DFT results

| crystal | space group | system | experiment | method | remark | result |
|---|---|---|---|---|---|---|
| ordered Sn₀.₂Si₀.₈ | Cm | -1% biaxial strain parallel to (010) | - | GGA-PBE | - | lattice parameter a 13.22 Å; b lattice parameter 4.046 Å; unit-cell parameter c 9.756 Å; ρ 3.375 g/cc; nearest-neighbor distance averaged over all atoms 2.394 Å; distance from tin to the closest atom in its first coordination shell 2.556 Å |
| 2H-CuInO2 | P63/mmc | - | CuInO2 (3-layer polytype, R-3m): highest zone-centre phonon = 678 cm⁻¹ (powder, Raman) | PET-MAD-S 1.6 (machine-learned potential) | without LO-TO splitting | ω_max(Γ) 713 cm^-1 |
| CdSnTeSe | P6̄m2 | - | - | vdW-DF-C09 | - | ΔH_f -0.18 eV/atom |
| ordered Mg₀.₇₅Zn₀.₂₅O | P4/mmm | pressure: 5 GPa | - | LDA | - | atomic volume 9.0 A^3/atom |
| Al2Ga2P3As | Pm | - | - | GGA-PBEsol | - | atomic volume 20.9 A^3/atom |
| TaMoAs₂Cl₂ | P6̄m2 | keeping the TaMoP₂Cl₂ lattice | - | LDA | - | DOS within ~0.2 eV of E_F 0.583 states/eV per atom |
| Ta₂WMoSe₈ | P3m1 | uniaxial strain ε = -0.75% along [112̄0] | - | PBE+D3(BJ) | - | DOS within ~0.4 eV of E_F 0.353 states/eV per atom; strain energy 0.625 meV per atom; uniaxial stress (+ tensile, − compressive) -1.222 GPa |
| alpha-Pt₂Si | - | pressure: 2.5 GPa | - | GGA-PBE | - | basal-plane ρλ 17.42 10⁻¹⁶ Ω m²; out-of-plane (c-axis) ρλ product 6.342 10⁻¹⁶ Ω m² |
| BiCoO2S | Pmm2 | - | - | rev-vdW-DF2 | not the ground state | ΔH_f -0.66 eV/atom |
| Na₂ZnVO₄ | P6̄m2 | - | - | r²SCAN | - | ΔH_f -1.89 eV/atom |
| pre-perovskite PbTiO₃ | I4/m | uniaxial strain ε = +2% along [001] | unstrained PbTiO3 (I4/m): volume = 14.65 Å³/atom (293 K, diffraction) | GGA-PBE | - | atomic volume 15.3 A^3/atom |
| Al₂O₃ | R3m | -3% biaxial strain parallel to (0001) | - | rigid-ion Morse (force field) | - | softest optical mode frequency at q = 0 (negative if unstable) 135.0 cm^-1 |
| CdZnSSe | P3m1 | - | Cd0.5Zn0.5S0.5Se0.5 (wurtzite, P63mc): band gap = 2.43 eV (film, 300 K, optical transmission) | optB88-vdW | - | calculated min. direct gap 0.510 eV |
| AgCuAuSn | F-43m | - | - | GGA-PBEsol | doubtful | DOS within ~0.2 eV of E_F 0.226 states/eV per atom |
| CoNi₃Si₄ | Pm | +4.5% biaxial strain parallel to (010) | - | PW91 | - | DOS within ~0.2 eV of E_F 0.371 states/eV per atom |
| MgCuOS | Pmmm | - | - | GGA-PBE | - | ρ 3.793 g/cc; nearest-neighbor distance averaged over all atoms 2.159 Å; lattice parameter a 3.402 Å; b lattice parameter 3.781 Å; unit-cell parameter c 4.625 Å; ⟨d_NN⟩ (Mg site, 8-fold coordination) 2.707 Å |
| TaNbV2O8 | P-1 | spins ferromagnetic | - | r²SCAN | doubtful: it includes the strain energy of another functional's geometry | ΔH_f -2.90 eV/atom |
| TaTiCo6 | P4/mmm | - | - | PET-OMat-S (machine-learned potential) | - | elastic stiffness c44 158.2 GPa; ν_H 0.284; polycrystalline longitudinal sound velocity 5.827 km/s; shear sound speed (polycrystalline) 3.201 km/s; Debye temperature (elastic) 467.7 K |
| TaWCo₆ | P6̄m2 | - | - | LDA | - | ΔH_f -0.28 eV/atom |
| PdPtS₂ | C2/m | - | - | LDA | - | DOS within ~0.2 eV of E_F 0.547 states/eV per atom |
| TiNb₇N₈ | P2/m | - | - | LDA | - | ΔH_f -1.75 eV/atom |
| Hf₂CN | R3̄m | +2% biaxial strain parallel to (112̄0) | - | r²SCAN | - | DOS within ~0.2 eV of E_F 0.221 states/eV per atom; average Fermi velocity 9.164 10⁵ m/s; strain energy 16.91 meV per atom; half-trace of the in-plane stress tensor (compression negative) 11.12 GPa |
| MoS₂ | - | nanosheet, strained +4.5% along both in-plane axes | - | LDA | - | ionisation energy 5.94 eV |
| PbS | P6₃mc | - | - | GGA-PBEsol | doubtful: it includes the strain energy of another functional's geometry | relative total energy (Cmcm phase taken as zero) 30.26 meV per atom |